Simulation summary

bcc In by r2SCAN => volume 27 Å³ per atom; vs measured: In (I4/mmm): volume 26.14 Å³/atom (diffraction)
hexagonal La2O3 (space group P-3m1), +1% uniaxial strain along [11-20] by HSE06@PBE => calculated smallest direct gap 5.824 eV; vs measured: La2O3 (C-form, Ia-3): optical gap 5.6 eV (film, onset of strong absorption, UV absorption edge)
Li2ZrN2 (space group P-3m1, #164), (0001) in-plane biaxial strain of +0.8% by PBE => calculated smallest direct gap 2.475 eV
rocksalt ZrN (space group Fm-3m, #225), pressurized to 10 GPa by PET-OMAD-S (machine-learned potential) => shear modulus (Hill average) 147.8 GPa, Young's modulus (Hill average) 377.6 GPa, elastic constant C11 627.7 GPa, elastic constant C12 110.6 GPa, elastic constant C44 99.78 GPa, Poisson's ratio (Hill average) 0.278; vs measured: ZrN (Fm-3m) at ambient pressure: shear modulus 160 GPa, C11 471 GPa (295 K, neutron scattering), C44 138 GPa (295 K, neutron scattering), Poisson's ratio 0.25; ZrN (fcc, Fm-3m) at ambient pressure: Young's modulus 510 GPa; ZrN (rock salt, Fm-3m) at ambient pressure: C12 88 GPa
NaCl-type SnAs by PBEsol (remark: doubtful) => electron-phonon coupling constant λ 0.463; vs measured: electron–phonon coupling constant 0.7 (NaCl-type (rock salt), by McMillan's formula, heat capacity with McMillan formula)
VTaC2 (space group P-6m2, #187) by PBE => volume 12 Å³ per atom
GaAl2P2As (space group I-4m2, #119) by BLYP+D3 => lowest optical phonon at the zone centre (negative if imaginary) 100.1 cm⁻¹
B3 BeS, pressurized to 9 GPa by PBEsol => mean lattice thermal conductivity at 300 K 296.6 W/(m K), mean lattice thermal conductivity at 300 K with a single isotope of each element 354.7 W/(m K)